First-principles data

Cs$_{2}$TiBrI$_{4}$Cl in Cm was studied in optB88-vdW (remark: doubtful), where its mean electron effective mass equals 1.65 electron masses.
Within PBE+D4, InSbSe3 in R3m is found to have a volume of 26 Å³ per atom.
Within hybrid DFT (HSE06), WMoSe4 in Pmmn is found to have a calculated smallest direct gap of 1.571 eV. When WMoSe4 (alloy, P63/mmc) is measured, the smallest direct gap is 1.56 eV (optical absorption at room temperature).
BaSrTi$_{2}$O$_{6}$ in P4mm was studied in WC, where its calculated widest gap near the Fermi level equals 1.814 eV and its calculated gap between filled and empty levels equals 1.814 eV. As measured, Ba0.5Sr0.5TiO3 (alloy, Pm-3m) has an optical gap of 3.2 eV (film, spin-coated at 8000 rpm on Si, annealed at 850 C, Tauc plot from reflectance).